Benchmark for cubic SrMoO3

Debye temperature: experiment: 510 K (polycrystal, 89% dense, from elastic constants, ultrasonic pulse-echo sound speeds) | calculated: SevenNet-0 (machine-learned potential) 288.6 K; GGA-PBEsol 529.9 K; r²SCAN 547.5 K; GGA-PBE 515.6 K; PET-OMat-S (machine-learned potential) 423.5 K; HSE06 560 K; PET-MAD-S 1.6 (machine-learned potential) 508.1 K
Formation energy: experiment: -306 kcal/mol, or -2.65 eV/atom (formation enthalpy, 298 K); -295.6 kcal/mol, or -2.564 eV/atom (formation enthalpy, 298 K); -1280 kJ/mol, or -2.653 eV/atom (formation enthalpy) | calculated: RPA@r²SCAN -2.545 eV/atom; GGA-PBE -2.396 eV/atom; r²SCAN -2.636 eV/atom; GGA-PBEsol -2.498 eV/atom; HSE06 -2.353 eV/atom; rMS-RPBEl -2.2 eV/atom
Density: experiment: 6.12 g/cm³ (perovskite, from unit-cell volume) | calculated: GGA-PBE 6.024 g/cm³; GGA-PBEsol 6.241 g/cm³; r²SCAN 6.07 g/cm³
Lattice constant a: experiment: 3.975 Å (perovskite); 3.976 Å (cubic perovskite, X-ray powder diffraction); 3.976 Å (cubic perovskite); 3.975 Å (cubic perovskite, ceramic, 300 K, powder X-ray diffraction) | calculated: r²SCAN 3.972 Å; GGA-PBE 3.996 Å; GGA-PBEsol 3.949 Å
Shear modulus: experiment: 70 GPa (cubic perovskite) | calculated: PET-OMat-S (machine-learned potential) 51.82 GPa; PET-MAD-S 1.6 (machine-learned potential) 77.2 GPa; GGA-PBEsol 84.05 GPa; GGA-PBE 78.83 GPa; r²SCAN 88 GPa; HSE06 94.3 GPa; SevenNet-0 (machine-learned potential) 23.45 GPa